According to PET-OMat-S (machine-learned potential), MoTi3Si3Ge in #6 has a Hill-averaged shear modulus G_H of 65.26 GPa and an isotropic Young's modulus in the Voigt–Reuss–Hill (VRH) scheme of 170.7 GPa.
According to PBEsol, ordered AlAs0.75Sb0.25 in #156 has a computed band gap of 0.5 eV.
At the PET-OMAD-S (machine-learned potential) level, ordered PbS0.25Se0.25Te0.5 in #25 ((010) plane strained biaxially by -1.6%) shows an average volume per atom of 29 Å^3/atom.
According to PBE, Ta7ZrC8 in #139 has a computed band gap of 0.0 eV.
At the HSE06@PBE level, 1T-hafnium disulfide shows a computed minimum direct energy gap of 2.785 eV.
According to r²SCAN, AlInO3 in R-3c has a ΔH_f of -2.5 eV atom⁻¹.
According to PET-OMat-S (machine-learned potential), Cs2Fe3ZrF12 in R-3m (remark: without LO-TO splitting) has a highest optical phonon frequency at Γ of 567 cm^-1.
At the r²SCAN level, ordered Hf0.25Zr0.25Ti0.5O2 in #21 (remark: doubtful: it includes the strain energy of another functional's geometry) shows a ΔH_f of -3.6 eV atom⁻¹.
According to PBE, MoZrN2 in #166 ((10-10) plane strained biaxially by -0.75%) has a strain perpendicular to the (10-10) plane of 0.846 %.
At the PBE level, anti-K2NiF4-type Sr4Sb2O shows a θ_D from the mean sound velocity of 255.8 K.
At the PBEsol level, Al8P3As5 in R3m (+1% biaxial strain in the (0001) plane) shows an average volume per atom of 22 Å^3/atom.
At the RPBE level, Al2GaScO6 in #6 (remark: doubtful: it includes the strain energy of another functional's geometry) shows a ΔH_f of -2.6 eV atom⁻¹.
According to GW (G0W0@PBE), ordered KTa0.5Nb0.5O3 in #160 ((0001) plane strained biaxially by -2.25%) has a computed minimum direct energy gap of 3.372 eV.
At the PBEsol level, Au3AsS3 in #161 (with the lattice vectors of Ag3AsS3) shows a computed band gap of 1.2 eV.
At the PET-MAD-S 1.6+D3(BJ) (machine-learned potential) level, ordered In0.5Ga0.5As in #156 (with the lattice vectors of InGaP2) shows a lowest q = 0 optical phonon frequency ν_opt (minus sign if imaginary) of 37.95 cm^-1.
According to PBEsol, SnTiBa2O6 in #123 has an average volume per atom of 13 Å^3/atom.
At the r²SCAN level, Ag3La3Si2Ge in #174 ((0001) plane strained biaxially by +1%) shows a strain perpendicular to the (0001) plane of -0.791 %.
At the PBE level, Ni3La in #166 (12 GPa) (remark: doubtful) shows a density of states within about 0.4 eV of the Fermi energy of 0.746 states/eV per atom.
According to MACE-MPA-0+D3(BJ) (machine-learned potential), a 2D form of BiSbTe3 (remark: without LO-TO splitting) has a highest optical phonon frequency at Γ of 182 cm^-1.
At the vdW-DF2 level, ZnNi4Co2Fe in #25 (remark: doubtful: it includes the strain energy of another functional's geometry) shows a ΔH_f of 0.0 eV atom⁻¹.
According to PBE+D3, ordered ZnTe0.5S0.25Se0.25 in #38 has a harmonic average of the effective mass of holes over crystal directions of 0.209 m_e.
At the PBEsol level, chalcopyrite CuBS2 ((001) plane strained biaxially by -0.5%) shows a unit-cell parameter a of 4.913 Å, a c-axis lattice parameter of 9.063 Å, a density of 4.204 g/cm^3, a mean nearest-neighbour (NN) spacing of 2.010 Å, a shortest S nearest-neighbour distance of 1.936 Å and a longest S–neighbour distance in the first coordination sphere of 1.936 Å. Experimentally, unstrained CuBS2 (I-42d) has a = 5.044, c = 8.947 Å (powder X-ray diffraction).
According to PBEsol, Os4LaCe in #216 has a computed band gap of 0.0 eV.
According to MACE-MPA-0 (machine-learned potential), CuNiCo2 in #187 has a ΔH_f of 0.1 eV atom⁻¹.
According to PBE, CrNbTa2N4 in #156 ((0001) plane strained biaxially by +3.6%) (remark: doubtful) has a unit-cell parameter a of 3.309 Å, a c-axis lattice parameter of 10.80 Å, a density of 9.123 g/cm^3, a mean nearest-neighbour (NN) spacing of 1.965 Å, a shortest N nearest-neighbour distance of 1.911 Å and a longest N–neighbour distance in the first coordination sphere of 2.174 Å.
At the PBEsol level, Hg2MnLu in #123 ((100) plane strained biaxially by -2%) shows an average volume per atom of 20 Å^3/atom.
According to r2SCAN+D3(BJ)-ATM, ordered In0.5Ga0.5S in #187 has a computed band gap of 1.6 eV.
At the PBE level, MoSi2-type AlAu2 in I4/mmm shows an average volume per atom of 17 Å^3/atom.
At the r²SCAN level, H2InFeO4 in #6 shows a maximum spin magnetic moment on a single atom of 4.017 μB.
At the r²SCAN level, ordered AlP0.25As0.75 in #25 (remark: doubtful) shows a harmonic average of the effective mass of holes over crystal directions of 0.284 m_e.
According to PBEsol, PtLi2 in #191 has a basal-plane ρλ of 25.33 10⁻¹⁶ Ω m² and a ρλ product along [001] of 6.648 10⁻¹⁶ Ω m².
According to r²SCAN, ordered Hf0.25Zr0.75O2 in #121 ((110) plane strained biaxially by +1.5%) has a harmonic average of the effective mass of holes over crystal directions of 1.274 m_e.